Computed values

PET-OMat-S (machine-learned potential) predicts that tetragonal Ag₈TiZrSc₂ [I4/mmm] has an atomic volume of 18.6 Å^3/atom.

DFT (PBEsol) predicts that KPbIrH6 [P3m1] has an atomic volume of 12.9 Å^3/atom.

DFT-LDA predicts that tetragonal Al₂ZnSe₄ [P-42m] has an atomic volume of 22.6 Å^3/atom. Experimentally, Al2ZnSe4 (I-4) has a volume of 23.58 Å³/atom (diffraction).

MACE-MPA-0 (machine-learned potential) gives triclinic AgYNa₂I₂Br₄ [P1] an atomic volume of 35.4 Å^3/atom.

r2SCAN+rVV10 predicts that tetragonal WGe₂ [I4/mmm] ((001) plane strained biaxially by -2%) has an atomic volume of 14.5 Å^3/atom.

r2SCAN meta-GGA gives MgZnSi2Sb2P2 [C2] an atomic volume of 24.0 Å^3/atom.

TM predicts that tetragonal Pd₂NiTi [P4/mmm] (P = 6 GPa) has an atomic volume of 13.2 Å^3/atom.

MS-PBEl predicts that trigonal VNb₂Zr₂N₅ [P3m1] has an atomic volume of 11.0 Å^3/atom.

PET-OMat-S (machine-learned potential) gives rhombohedral Al₂B₅N₆P [R3m] ((0001) plane strained biaxially by +1.5%) an atomic volume of 8.3 Å^3/atom.

SevenNet-l3i5 (machine-learned potential) gives LaZrCo2Si2 [P-3m1] an atomic volume of 17.7 Å^3/atom.

PET-MAD-S 1.6 (machine-learned potential) predicts that orthorhombic AlZrB₄ [Pmma] (2/2 SL) has an atomic volume of 9.7 Å^3/atom.

r2SCAN+rVV10 gives trigonal InMgRbCl₆ [P312] an atomic volume of 29.4 Å^3/atom.

DFT (PBEsol) gives LiZn2InSe4 [I-42m] an atomic volume of 23.9 Å^3/atom.

rMS-RPBEl predicts that tetragonal SrHfO3 [I4/mcm] (+3% biaxial strain in the (001) plane) has an atomic volume of 14.6 Å^3/atom.

BEEF-vdW predicts that hexagonal ZnSc₂C [P6₃/mmc] has an atomic volume of 17.6 Å^3/atom.

optB88-vdW predicts that tetragonal ordered Sn₀.₆Si₀.₄ [I4₁/amd] has an atomic volume of 29.7 Å^3/atom.